DFT results

With MACE-MPA-0 (machine-learned potential), we obtain for tetragonal NbRu3Ge2 in P4/mmm an isotropic shear modulus μ (Hill approximation) of 77.06 GPa, a Young's modulus E in the Hill approximation of 209.4 GPa, an elastic constant C11 of 406.1 GPa, an elastic constant C12 of 155.4 GPa, an elastic constant C13 of 198.8 GPa and an elastic constant C33 of 310.5 GPa. With PET-MAD-S 1.6 (machine-learned potential), we obtain for orthorhombic Y2Zn3 in Cmcm an isotropic shear modulus μ (Hill approximation) of 30.37 GPa, a Young's modulus E in the Hill approximation of 78.37 GPa, a frequency of the highest optical mode at Γ in the computed cell of 201.4 cm⁻¹, a polycrystalline Poisson's ratio ν (Hill average) of 0.290, a longitudinal sound velocity vl (polycrystalline) of 4.197 km/s and a polycrystalline transverse sound velocity of 2.282 km/s. With PET-OMAD-S (machine-learned potential), we obtain for monoclinic In2GaAl2BAs6 in Cm an isotropic shear modulus μ (Hill approximation) of 34.70 GPa, a Young's modulus E in the Hill approximation of 88.66 GPa, a frequency of the highest optical mode at Γ in the computed cell of 576.0 cm⁻¹, an alloy formation enthalpy from the Cm parent compounds Ga3Al2BAs6 and In3Al2BAs6 of -12.77 meV atom⁻¹, a polycrystalline Poisson's ratio ν (Hill average) of 0.277 and an estimated Vickers hardness (empirical correlation) of 5.240 GPa. With PET-OMAD-S (machine-learned potential), we obtain for Mg2CdN2 in I4/mmm an isotropic shear modulus μ (Hill approximation) of 66.46 GPa, a Young's modulus E in the Hill approximation of 166.3 GPa, an elastic constant C11 of 234.1 GPa, an elastic constant C12 of 20.96 GPa, an elastic constant C13 of 44.67 GPa and an elastic constant C33 of 334.8 GPa. With SevenNet-l3i5 (machine-learned potential), we obtain for Co2Ni3 in I4/mmm an isotropic shear modulus μ (Hill approximation) of 107.9 GPa, a Young's modulus E in the Hill approximation of 277.8 GPa, an elastic constant C11 of 407.6 GPa, an elastic constant C12 of 82.06 GPa, an elastic constant C13 of 167.3 GPa and an elastic constant C33 of 310.5 GPa. Experiment gives Co0.4Ni0.6 (alloy, Fm-3m) a Young's modulus of 199.07 GPa (film, electrodeposited). With PET-OMat-S (machine-learned potential), we obtain for orthorhombic ZrCoZn4 in Pmma an isotropic shear modulus μ (Hill approximation) of 36.80 GPa, a Young's modulus E in the Hill approximation of 99.03 GPa and a polycrystalline Poisson's ratio ν (Hill average) of 0.345. With PET-MAD-S 1.6 (machine-learned potential), we obtain for Hf2TiMo9 in Immm an isotropic shear modulus μ (Hill approximation) of 84.56 GPa, a Young's modulus E in the Hill approximation of 219.5 GPa, a frequency of the highest optical mode at Γ in the computed cell of 265.4 cm⁻¹, an alloy formation enthalpy from the Immm parent compounds TiMo3 and HfMo3 of 4.675 meV atom⁻¹, a polycrystalline Poisson's ratio ν (Hill average) of 0.298 and a longitudinal sound velocity vl (polycrystalline) of 5.258 km/s. With PET-MAD-S 1.6 (machine-learned potential), we obtain for cubic BaF2 in Fm-3m an isotropic shear modulus μ (Hill approximation) of 28.36 GPa, a Young's modulus E in the Hill approximation of 73.67 GPa, an elastic constant C11 of 95.36 GPa, an elastic constant C12 of 43.87 GPa, an elastic constant C44 of 30.25 GPa and a polycrystalline Poisson's ratio ν (Hill average) of 0.299. Experimentally, it has a shear modulus of 25.2 GPa, a Young's modulus of 65 GPa, a C11 of 89.15 GPa (single crystal, 300 K), a C12 of 41.6 GPa (C1, single crystal, 300 K), a C44 of 24.98 GPa (300 K, ultrasonic pulse-echo) and a Poisson's ratio of 0.3.